Compound; Space group; Case; Theory; Remark; Result; experiment
Fe2OSe; P4/mmm; -; r2SCAN+rVV10; -; formation enthalpy -0.79 eV atom⁻¹; -
Ag₂HgS₂; C2/m; -; an optimally tuned hybrid (PBE-based); -; "optimally tuned short-range exact-exchange fraction 21.9 %; position variance ⟨r²⟩ − ⟨r⟩² of the tuning Wannier function 3.07 Å²"; -
YNi2In; Pmma; -; r2SCAN; -; "volumetric mass density 7.56 g/cm3; energy relative to competing phases -12 meV per atom; energy of cohesion 4.42 eV atom⁻¹; total DOS at the Fermi energy 0.69 per eV per atom"; -
BaPb₃Rh₃; R3̄m; -; r2SCAN; -; "volumetric mass density 10.47 g/cm3; energy relative to competing phases 207 meV per atom; energy of cohesion 3.97 eV atom⁻¹; total DOS at the Fermi energy 0.96 per eV per atom"; -
CrOF; Pmn21; -; r2SCAN+rVV10; -; "volumetric mass density 4.65 g/cm3; energy relative to competing phases 50 meV per atom; energy of cohesion 5.22 eV atom⁻¹"; -
Br₂Cl₂CsMgRb; Pnma; -; r2SCAN; -; formation enthalpy -2.08 eV atom⁻¹; -
BeSiU; P6₃/mmc; -; r2SCAN; -; formation enthalpy -0.36 eV atom⁻¹; -
Cs2NiCoO4; C2; -; r2SCAN+U; -; "volumetric mass density 5.24 g/cm3; energy relative to competing phases 86 meV per atom"; -
KNiO₄Ru; P1̄; -; r2SCAN+U; the magnetic order is undecided; "μ0M 0.12 T; lowest energy among non-FM spin configurations, referenced to FM -94 meV per magnetic atom"; -
RhSi3P3; Cm; -; HSE06; -; calculated band-gap energy 1.54 eV; -
BaMnO₈S₂; P321; -; r2SCAN; -; formation enthalpy -2.07 eV atom⁻¹; -
Ga₄SSe₅; P1; -; HSE06; -; calculated minimum direct band gap 2.18 eV; -
AgF₂; Cmce; -; r2SCAN+rVV10; -; atomic volume 13.6 Å3/atom; AgF2 (Pbca): volume 13.59 Å³/atom (diffraction)
OsPa₂Se; R3̄m; -; r2SCAN; -; atomic volume 24.0 Å3/atom; -
Br₆CsRbTc₂; Fm3̄m; -; r2SCAN; -; "largest local moment 3.67 μB; μ0M 0.00 T; lowest energy among non-FM spin configurations, referenced to FM -310 meV per magnetic atom"; -
Mn₂NiO₅; P1̄; -; PBE; -; "largest local moment 2.35 μB; μ0M 0.59 T; lowest energy among non-FM spin configurations, referenced to FM -126 meV per magnetic atom"; -
LaNiO₃; R3̄c; -; derived from a Pourbaix diagram (r2SCAN+U, with tabulated energies of ions and oxides); -; largest thermodynamic driving force for aqueous decomposition at pH 14 over the 0.6 to 1.5 V potential window, normalized per Ni atom 0.95 eV; -
OSY; I4/mmm; -; PBE; -; magnetic moment 0.00 μB/atom; -
BaRe2B6; Immm; -; r2SCAN; -; "volumetric mass density 9.82 g/cm3; energy relative to competing phases 224 meV per atom; energy of cohesion 6.24 eV atom⁻¹; total DOS at the Fermi energy 0.25 per eV per atom"; -
InPdSn; R3̄m; no spin; r2SCAN; -; bulk elastic modulus 86 GPa; -
K2Fe2O5; C2/m; -; r2SCAN+U; -; atomic volume 13.9 Å3/atom; -
HNaO; P2₁/c; -; r2SCAN+rVV10; -; "volumetric mass density 2.32 g/cm3; energy relative to competing phases -145 meV per atom; energy of cohesion 3.58 eV atom⁻¹"; HNaO (Cmcm): density 2.03 g/cm³, cohesive energy 999.75 kJ/mol (298 K)
Au₃RbS₂; P6₃/mmc; -; HSE06; -; calculated minimum direct band gap 1.69 eV; -
O₄RhV; P2₁/c; -; r2SCAN; -; formation enthalpy -1.83 eV atom⁻¹; -